Computed values

With HSE06 hybrid DFT, we obtain for Hg2Ge2P3Sb (space group C2) a calculated band gap of 0.34 eV. With SevenNet-0+D3(BJ) (machine-learned potential), we obtain for Bi3SbS4Br4 (space group P1) (+1.2% biaxial strain in the (100) plane) a cell volume per atom of 27.2 Å³ per atom. Calculations on Cr2MoVN4 (space group P3m1) (+2.4% biaxial strain in the (0001) plane, other dimensions held) with MACE-MPA-0 (machine-learned potential) (remark: without LO-TO splitting) yield a highest Γ-point phonon frequency of 519 cm-1. Calculations on In5GaAs2Bi4 (space group C2) with HSE06 hybrid DFT yield a cell volume per atom of 33.7 Å³ per atom. Calculations on TaRhCoCu (space group F-43m) with GGA-PBEsol yield a frequency of the lowest Γ-point optical mode (negative values denote imaginary frequencies) of 169.2 cm-1. With HSE12, we obtain for AuGa7 (space group Fm-3m) an average DOS within approximately ±0.2 eV of the Fermi level of 0.263 states/eV per atom. With HSE06 hybrid DFT, we obtain for KLaSTe (space group R3m) a calculated band gap of 2.39 eV. Calculations on Ba2AuO2Cl (space group R-3m) (-1% biaxial strain in the (11-20) plane) with GGA-PBEsol yield a frequency of the lowest Γ-point optical mode (negative values denote imaginary frequencies) of 43.25 cm-1, a mean electronic dielectric constant ε_∞ of 3.818 and a directionally averaged long-wavelength refractive index of 1.954. With WC, we obtain for Ta5Ru (space group C2/m) a calculated band gap of 0.00 eV. Calculations on bismuthinite (Bi2S3) with mTASK yield a calculated band gap of 2.44 eV. Measurements on it find a band gap of 1.3 eV (orthorhombic). Calculations on Sc5GaN6 (space group Pmmm) with GGA-PBEsol yield a formation energy of -1.74 eV per atom. Calculations on Fe3PtB2 (space group Fmm2) (on the lattice of Fe3NiB2) with r2SCAN meta-GGA yield a mean nearest-neighbour distance of 2.132 angstrom and an average nearest-neighbor distance at the 15-coordinate Pt site of 2.492 angstrom.